Simulation summary

crystal & space group & case & measured & method & remark & result \\
\hline
Fe3CoPdAu & Amm2 & in the Fe3CoPdNi lattice & - & PBEsol & - & mean distance to the nearest neighbour 2.467 Å; mean distance from the Au site to its 12 nearest neighbours 2.566 Å \\
TaNbO5 & Pmc21 & -1.5% biaxial strain in the (001) plane & - & PBEsol & doubtful & hole mass (harmonic mean over directions) 4.587 m_e \\
GeBi2Se2Te2 & Imm2 & - & - & PBE & doubtful: so small a gap may close between the k-points & calculated band gap 0.0 eV \\
Ga2Al2GeO8 & C2/m & at p = 1.5 GPa & - & PBEsol & - & electron effective mass 0.34 electron masses \\
GaAlN2 & P4/mmm & -0.8% (001) biaxial strain & Al0.5Ga0.5N (alloy, P63mc): electronic permittivity = 4.4 (film, in the basal plane, infrared ellipsometry) & PBEsol & - & lowest optical phonon at the zone centre (negative if imaginary) 229.8 cm⁻¹; mean electronic relative permittivity 6.430; long-wavelength refractive index (mean over directions) 2.536; birefringence (extraordinary less ordinary index) 0.024 \\
spinel Lu2CdS4 & - & - & - & LAK & - & hole mass (harmonic mean over directions) 0.553 m_e \\
Ru2NbVN4 & Cm & -1.2% (001) biaxial strain & - & PET-OMAD-S (machine-learned potential) & - & volume 10 Å³ per atom \\
GeSb2S4 & R3m & - & - & rVV10 & - & shear modulus (Hill average) 23.14 GPa; Young's modulus (Hill average) 58.11 GPa; elastic constant C11 91.20 GPa; elastic constant C12 31.15 GPa; elastic constant C13 24.10 GPa \\
Ti3Pt3GeSi2 & P-62m & -1% (0001) biaxial strain & - & PET-OMat-S (machine-learned potential) & - & energy relative to the unstrained cell 2.134 meV/atom; mean in-plane stress, positive in tension -2.278 GPa \\
γ′-Pt3Al & - & +0.8% (001) biaxial strain & - & MEAM (force field) & - & volume 15 Å³ per atom \\
Al4NP3 & R3m & - & - & r2SCAN & without LO-TO splitting & highest zone-center phonon 700 cm⁻¹ \\
CdHg4S5 & I-4m2 & - & - & Stillinger-Weber (force field) & - & volume 25 Å³ per atom \\
Ba2ZrTiO6 & P4/mmm & - & - & LDA & - & calculated smallest direct gap 1.954 eV \\
Sn2SSe & Fd-3m & - & - & HSE06 & doubtful: the step to a band edge, which was taken from another method's bands, may not hold here & calculated band gap 0.0 eV \\
Ga3N2Sb & P3m1 & - & - & PBEsol & - & density 6.189 g/cm³; mean distance to the nearest neighbour 2.077 Å; lattice constant a 3.155 Å; lattice constant c 22.34 Å; mean distance from the Sb site to its 4 nearest neighbours 3.047 Å \\
Sc3GaO6 & R3 & at p = 12 GPa & - & LDA & - & lattice constant a 5.124 Å; lattice constant c 13.45 Å; density 4.896 g/cm³; mean distance to the nearest neighbour 1.956 Å; shortest distance from O to its first shell of neighbours 1.908 Å; longest distance from O to its first shell of neighbours 2.141 Å \\
AgNiSbCl & R3m & - & - & SevenNet-0 (machine-learned potential) & doubtful: it relaxed to a cell whose proportions differ from the given one's by over 8%; without LO-TO splitting & highest zone-center phonon 232 cm⁻¹ \\
LuIn3 & Pm-3m & - & volume = 23.59 Å³/atom (diffraction) & PBE & - & volume 25 Å³ per atom \\
HfZrS2Se2 & Cm & under uniaxial strain of +0.75% in the [001] direction & - & PBE+D3(BJ) & - & hole mass (harmonic mean over directions) 0.301 m_e; energy relative to the unstrained cell 0.449 meV/atom; uniaxial stress, positive in tension 0.887 GPa \\
TiV2WN4 & Pmm2 & +1.6% (001) biaxial strain & - & PET-OMat-S (machine-learned potential) & - & energy relative to the unstrained cell 11.10 meV/atom; mean in-plane stress, positive in tension 11.62 GPa \\
HfZrTiN3 & C2/m & (001)-plane biaxial strain: +1%, cell clamped out of plane & - & PBE & - & density of states within about 0.4 eV of the Fermi level 0.328 states/eV per atom \\
CuAu-ordered InGaSb2 & - & - & - & LDA & - & bulk modulus 51 GPa \\
lithium indium oxide & I41/amd & +1.5% (001) biaxial strain & - & PBEsol & without LO-TO splitting & highest zone-center phonon 503 cm⁻¹ \\
Rb2MnTe2 & Ibam & at p = 2 GPa & - & PBEsol & - & hole mass (harmonic mean over directions) 0.647 m_e; largest spin moment on one atom 4.033 μB \\
B20 cobalt monogermanide & - & - & - & SCAN & - & magnetic moment 0.5 μB per atom \\
GaAl3Sb2As2 & Amm2 & - & - & PBEsol & - & shear modulus (Hill average) 33.81 GPa; Young's modulus (Hill average) 85.61 GPa; Poisson's ratio (Hill average) 0.266; Vickers hardness (empirical estimate) 5.105 GPa; longitudinal speed of sound in a polycrystal 4.933 km/s \\
GeSi5 & P3m1 & +0.75% (0001) biaxial strain & - & HSE06@PBE & - & calculated smallest direct gap 1.954 eV \\
2H-tin disulfide & - & uniaxial [11-20] strain of -3%, laterally clamped & unstrained SnS2 (CdI2 type (C6), P-3m1): smallest direct gap = 2.88 eV (direct transition, optical absorption) & GW (G0W0 from PBE) & - & calculated smallest direct gap 2.576 eV \\
L1₁-ordered PtCu & - & - & - & PBEsol & doubtful & density of states within about 0.2 eV of the Fermi level 0.422 states/eV per atom \\
PdMnSb & I-4m2 & - & - & WC & not the ground state; doubtful: it includes the strain energy of another functional's geometry & formation energy -0.2 eV per atom \\
Al4PAsSb2 & Cm & -1% biaxial strain in the (100) plane & - & MACE-MPA-0+D3(BJ) (machine-learned potential) & - & volume 24 Å³ per atom \\
demicheleite-(Cl) (bismuth sulfochloride) & - & +0.5% (001) biaxial strain & unstrained BiSCl (Pnma): volume = 25.79 Å³/atom (diffraction) & r2SCAN+D3(BJ) & - & volume 26 Å³ per atom \\